Calculated properties

Crystal  Space group  Case  Functional  Result  experimental value
TiIrSi  #62  single copper impurity atom  r2SCAN  E_sol(Cu) -0.04 eV; Cu solution enthalpy at saturation 0.06 eV; change in crystal volume on incorporating a single copper impurity -2.1 Å^3; change in heat of solution ΔH_sol on going from the elemental reference to saturation 0.10 eV  -
hexagonal ScRuSi  -  (0001) face, slab: large  r2SCAN  E_ad of H using r²SCAN -1.00 eV  -
In3AlSb4  #215  (100) face  r²SCAN+rVV10  γ_surf 0.71 J/m²  -
BaMgPb  #129  -  r²SCAN+rVV10  net magnetic moment μ 0.00 μB/atom  -
L10 PdCd  -  -  r2SCAN  atomic volume 16.9 A^3/atom  volume 16.64 Å³/atom (diffraction)
CaNi4Ga2  #140  -  r2SCAN  ΔH_f -0.36 eV atom⁻¹  -
CaVSiO5  #14  -  r²SCAN+U  shear modulus 69 GPa; modulus of elasticity 177 GPa  -
Lu2CoGa3  #164  -  r²SCAN+rVV10  K_0 99 GPa  -
Ca2NiRh3  #166  -  r2SCAN  atomic volume 16.9 A^3/atom  -
Ti6C5  C2/m  (131) surface  r2SCAN  work function Φ 3.95 eV  -
scheelite-type gadolinium orthovanadate  -  (001) face  HSE06, as a correction to r²SCAN  electron affinity (EA) from the HSE06 hybrid functional 3.76 eV; ionization energy (HSE06) 8.23 eV  -
Sr2Ni  #12  -  r2SCAN  average energy of a set of vacancies 1.35 eV  -